[PBEsol] Cr3Pb3STe5 (Cm): average volume per atom = 26.2 Å3/atom
[PET-OMat-S (machine-learned potential)] AuCuPdSn (Ama2): average volume per atom = 16.8 Å3/atom
[PBEsol] Ta2NiSi3 (Fmmm): average volume per atom = 14.0 Å3/atom
[PET-OMat-S (machine-learned potential)] ZrTiMoPd (P4mm): average volume per atom = 17.3 Å3/atom
[SevenNet-0 (machine-learned potential)] MgRhF6 (P3): average volume per atom = 13.7 Å3/atom
[MACE-MPA-0 (machine-learned potential)] BaAg2 (Cmmm): average volume per atom = 30.9 Å3/atom; vs expt.: BaAg2 (Imma): volume 28.16 Å³/atom (diffraction)
[PBEsol] ZrSiC2 (P3m1), +1.5% biaxial strain parallel to (0001): average volume per atom = 13.4 Å3/atom
[rev-vdW-DF2] rhombohedral Se (R-3), external pressure of 3 GPa: average volume per atom = 23.1 Å3/atom; vs expt.: Se (R-3) at ambient pressure: volume 27.51 Å³/atom (diffraction)
[LDA] CaAlF6 (Fm-3m): average volume per atom = 15.6 Å3/atom
[r2SCAN+D3(BJ)-ATM] TiNb3S4Se4 (P3m1), external pressure of 3 GPa: average volume per atom = 19.9 Å3/atom
[PBEsol] BaPb5 (P6/mmm): average volume per atom = 31.9 Å3/atom
[r²SCAN] PtLi7 (Fm-3m), +1% biaxial strain parallel to (001): average volume per atom = 15.6 Å3/atom
[r²SCAN] NiCuH6 (R-3): average volume per atom = 6.9 Å3/atom
[PET-OMat-S (machine-learned potential)] PdPt2PTe (P21/m): average volume per atom = 18.6 Å3/atom
[SevenNet-l3i5 (machine-learned potential)] In7Te10 (R32), at 4.5 GPa: average volume per atom = 32.1 Å3/atom; vs expt.: In7Te10 (R32) at ambient pressure: volume 35.52 Å³/atom (diffraction)
[PBEsol] RuNi4Al5 (P4/mmm), -0.75% axial strain in the [001] direction: average volume per atom = 12.0 Å3/atom
[PET-OMat-S (machine-learned potential)] Si3Al2C2N3 (R3m), external pressure of 16 GPa: average volume per atom = 8.1 Å3/atom
[PBEsol] InAlBP3 (Imm2): average volume per atom = 18.6 Å3/atom
[r²SCAN] Rh7Ag (Fm-3m), -2.4% biaxial strain in the (001) plane: average volume per atom = 13.8 Å3/atom
[r2SCAN+D3(BJ)] ZrTi4Te10 (P-3m1): average volume per atom = 27.7 Å3/atom
[PET-MAD-S 1.6 (machine-learned potential)] B2 PbS, external pressure of 1.5 GPa: average volume per atom = 23.4 Å3/atom; vs expt.: PbS (Fm-3m) at ambient pressure: volume 26.06 Å³/atom (250 K, diffraction)
[SevenNet-l3i5 (machine-learned potential)] TiRhCo2 (P4/mmm): average volume per atom = 12.9 Å3/atom
[r²SCAN] Cd7STe6 (R3m), +1% biaxial strain in the (0001) plane: average volume per atom = 34.2 Å3/atom
[r²SCAN] PdNiGe2 (P21/m), -1.2% axial strain in the [001] direction: average volume per atom = 14.7 Å3/atom
[SevenNet-0 (machine-learned potential)] HfZr3GeO10 (R3m): average volume per atom = 10.9 Å3/atom
[r²SCAN] Hf5Te4 (I4/m), -0.5% biaxial strain in the (001) plane: average volume per atom = 24.0 Å3/atom
[HISS] RbCl2 (I4/mmm), -1.5% biaxial strain in the (110) plane: average volume per atom = 37.6 Å3/atom
[N12] CsPbBr3 (Cmcm), -1% axial strain in the [100] direction: average volume per atom = 39.3 Å3/atom; vs expt.: unstrained CsPbBr3 (Pnma): volume 39.83 Å³/atom (diffraction)
[PET-OMat-S (machine-learned potential)] V3W (Immm): average volume per atom = 14.1 Å3/atom
[PBEsol] TaV2 (Cmmm), +0.8% axial strain in the [100] direction: average volume per atom = 14.6 Å3/atom; vs expt.: unstrained TaV2 (Fd-3m): volume 15.29 Å³/atom (diffraction)
[MACE-MPA-0 (machine-learned potential)] Sm2CrMoO8 (I-4m2), +1.5% axial strain in the [001] direction: average volume per atom = 15.4 Å3/atom
[SevenNet-0 (machine-learned potential)] YCoSi2 (Cmcm): average volume per atom = 16.4 Å3/atom